tetragonal KLaTi₂O₆ [I4̄2m, #121] / DFT (LDA) (remark: doubtful: it includes the strain energy of another functional's geometry) / formation energy -3.4 eV per atom
orthorhombic NbCrAl [Amm2, #38] / DFT-PBE / largest spin moment on one atom 0.000 μB
orthorhombic KNaNiF₄ [Fmm2, #42], (110)-plane biaxial strain: +2% / PET-OMat-S+D3(BJ) (machine-learned potential) / energy relative to the unstrained cell 3.181 meV/atom / mean in-plane stress, positive in tension 1.730 GPa
cubic CaGa₂ [Fd3̄m, #227] / DFT-r2SCAN / density 4.878 g/cm³ / mean distance to the nearest neighbour 2.946 Å / lattice constant a 7.878 Å / mean distance from the Ga site to its 6 nearest neighbours 2.785 Å
rhombohedral ordered Ge₀.₅Si₀.₅C [R3m, #160] / GFN1-xTB (tight binding) (remark: doubtful: it relaxed to a cell whose proportions differ from the given one's by over 8%) / calculated band gap 1.8 eV
HgS2 [Pa-3] / DFT-PBEsol (remark: doubtful: the cell is unstable against strain in DFT) / longitudinal speed of sound in a polycrystal 3.846 km/s / transverse speed of sound in a polycrystal 1.523 km/s / elastic Debye temperature 186.0 K
cubic ordered Ba₀.₅Sr₀.₅TiO₃ [Fm3̄m, #225], (001)-plane biaxial strain: +3% / DFT-PBE / volume 13 Å³ per atom
CuAu-ordered AgInS₂ / DFT-r2SCAN / energy relative to the I-42d order 10.64 meV/atom
monoclinic ordered Hf₁.₅Ti₁.₅N₂O₃ [Cm, #8] / DFT-r2SCAN / formation energy -2.9 eV per atom
orthorhombic B₃NP₂ [Imm2, #44] / GFN1-xTB (tight binding) (remark: without LO-TO splitting) / highest zone-center phonon 914 cm⁻¹
Hf3ZrN4 [Cmmm], +1.5% uniaxial strain along [001], other dimensions held / PET-OMat-S (machine-learned potential) / energy relative to the unstrained cell 3.361 meV/atom / uniaxial stress, positive in tension 5.985 GPa
rhombohedral ordered CdSn₀.₅Ge₀.₅O₃ [R3, #146], under 4 GPa / DFT-PBE / volume 11 Å³ per atom
pyrite-type PtSb₂ / MACE-MPA-0 (machine-learned potential) / volume 23 Å³ per atom; vs lab value: volume 22.28 Å³/atom (diffraction)
tetragonal GaSb₂P₃ [I4̄m2, #119] / PET-OMAD-S (machine-learned potential) / lowest optical phonon at the zone centre (negative if imaginary) -30.05 cm⁻¹
orthorhombic Co₂Pt₃PdSi₃ [Amm2, #38], +1.5% axial strain in the [100] direction / DFT-PBEsol / longest distance from Pd to its first shell of neighbours 2.383 Å / mean transverse strain -0.586 %
orthorhombic GeHfO₄ [Cmmm, #65] / DFT (LDA) / volume 11 Å³ per atom; vs lab value: GeHfO4 (I41/a): volume 10.34 Å³/atom (diffraction)
monoclinic ordered Pb₂ZnSe₀.₅Te₂.₅ [Pm, #6] / GLLB-SC / calculated smallest direct gap 1.519 eV
rhombohedral MnZnTi₂O₆ [R3, #146] / rigid-ion Morse (force field) / elastic constant C44 46.78 GPa / Poisson's ratio (Hill average) 0.299 / longitudinal speed of sound in a polycrystal 7.151 km/s / transverse speed of sound in a polycrystal 3.828 km/s / elastic Debye temperature 576.2 K
monoclinic Ta₆CP₅ [P2/m, #10] / SCAN / density of states within about 0.4 eV of the Fermi level 0.504 states/eV per atom
W₃S₄Se₂, two-dimensional (2D) nanosheet / DFT-HSE06 / calculated band gap 2.3 eV
tetragonal In₂Ga₂Al₃P₇ [I4̄m2, #119] / DFT-PBEsol / hole mass (harmonic mean over directions) 0.255 m_e
CdI2-type VTe₂ / PBE+D3(BJ) / magnetic moment 0.2 μB per atom
rhombohedral Hg₂BiBr [R3m, #160] / DFT-PBE / density 7.138 g/cm³ / mean distance to the nearest neighbour 2.925 Å / lattice constant a 4.992 Å / lattice constant c 22.32 Å / mean distance from the Br site to its 4 nearest neighbours 3.167 Å
monoclinic Ge₃Sb₂S₃Te₃ [Cm, #8], (100)-plane biaxial strain: +0.75% / SevenNet-l3i5 (machine-learned potential) / energy relative to the unstrained cell 0.510 meV/atom / mean in-plane stress, positive in tension 0.377 GPa
rhombohedral ordered In₀.₂Ga₀.₂Al₀.₆As [R3m, #160], (0001)-plane biaxial strain: +1.5% / DFT-PBE (remark: doubtful: the gap is so narrow that the bands may be inverted) / electron effective mass 0.04 electron masses
tetragonal ordered NaMnAs₀.₅Sb₀.₅ [P4mm, #99] / DFT-PBEsol (remark: doubtful: the gap is so narrow that the bands may be inverted) / electron effective mass 2.13 electron masses
monoclinic Ba₂LaNbO₆ [C2/m, #12], (001)-plane biaxial strain: -2% / RPBE / hole mass (harmonic mean over directions) 2.708 m_e
BaPbRu2O6 [Imm2] / SevenNet-0 (machine-learned potential) (remark: without LO-TO splitting) / highest zone-center phonon 495 cm⁻¹
trigonal GaInAsBi [P3m1, #156], (112̄0)-plane biaxial strain: -1% / PET-OMat-S (machine-learned potential) / energy relative to the unstrained cell 1.541 meV/atom / mean in-plane stress, positive in tension -0.786 GPa
tetragonal YSc₂InN₄ [P4mm, #99] / DFT-r2SCAN / volume 13 Å³ per atom
monoclinic ordered In₀.₃₇₅Al₀.₆₂₅N [Pm, #6] / DFT-r2SCAN / volume 12 Å³ per atom
tetragonal Cu₆PdSn [P4/mmm, #123] / DFT-PBE / density of states within about 0.2 eV of the Fermi level 0.334 states/eV per atom